* tetragonal cerium dicarbide in #139: SCAN spin moment per Ce atom 0.67 μB [experiment: ordered moment 1.74 μB (for Ce, 5 K, neutron powder diffraction)]